r2SCAN meta-GGA run on Ni4CdSb in C2/m finished: lowest q = 0 optical phonon frequency ν_opt (minus sign if imaginary) = -63.82 cm^-1
SevenNet-0 (machine-learned potential) run on Cr3N2 in R-3m, #166, at the lattice parameters of Mo3N2 finished: lowest q = 0 optical phonon frequency ν_opt (minus sign if imaginary) = -71.66 cm^-1
DFT (PBEsol) run on Co2Al2Si in P-3m1, #164, uniaxial strain ε = -1% along [0001] finished: average volume per atom = 12.6 Å3/atom
DFT (PBEsol) run on AgSnSb in F-43m, +1.5% uniaxial strain along [001] finished: E(ε) − E(0) = 0.553 meV per atom, σ (uniaxial, tension positive) = 0.638 GPa
HSE06 hybrid DFT run on MAX-phase Ti2AlN, uniaxial strain ε = -1% along [1-100] finished: calculated VBM–CBM gap = 0.00 eV [observed: unstrained Ti2AlN (MAX phase, P63/mmc): band gap 0 eV (a metal, no gap)]
DD-RSH-CAM run on zinc-blende boron arsenide finished: calculated VBM–CBM gap = 1.85 eV [observed: band gap 1.82 eV (zincblende)]
HSE06 hybrid DFT run on Ca2Ti3O8 in C2/m, #12, pressurized to 15 GPa finished: calculated lowest direct bandgap = 4.760 eV
HLE17 run on rhombohedral tungsten disulfide finished: calculated lowest direct bandgap = 1.826 eV [observed: smallest direct gap 2.06 eV (3R, 77 K, A exciton transition energy, exciton binding not added)]
r2SCAN meta-GGA run on PdSbSe in Pmn21, #31 finished: electron-phonon resistivity at 300 K = 29.6 uOhm cm
rVV10 run on TiMo3S5Te3 in P3m1, #156 (remark: without LO-TO splitting) finished: highest phonon wavenumber at q = 0 (without LO–TO splitting) = 410 cm^-1
DFT (PBEsol) run on rhombohedral praseodymium aluminate finished: average volume per atom = 10.5 Å3/atom [observed: volume 10.78 Å³/atom (diffraction)]
optB88-vdW run on CuAuSn in I4mm, #107 finished: formation energy from the elements = 0.08 eV/atom